{"formula": "zinc-blende GaN", "sg": "F-43m", "xc": "LAK", "volume [Å³ per atom]": 11.8, "observed": "GaN (P63mc): volume = 11.52 Å³/atom (diffraction)"}